Calculated properties

orthorhombic CrMo2TiB4 (Amm2, no. 38), neutral Mo-site vacancy (VMo), 24-atom cell, μi = μi(pure element) | PBE | formation energy 3.39 eV
monoclinic LiAsSe2 (C2/m, no. 12), (110)-oriented surface, 10.8 Å thick layer | PBEsol | theoretical band gap Eg 0.49 eV [experiment: bulk LiAsSe2 (Cc): band gap 1.11 eV (powder)]
trigonal MoWN2 (P-3m1, no. 164) | PET-OMAD-S (machine-learned potential) (remark: without LO-TO splitting) | ω_max(Γ) 629 1/cm
A15 trivanadium silicide (Pm-3n, no. 223), Mo atom occupying a vanadium lattice site (Mo_V), 1 of 24 replaced | r²SCAN | a-axis lattice constant 4.691 Å | mean dopant-site bond length (CN = 14) 2.746 Å | relative change in volume per atom 0.552 %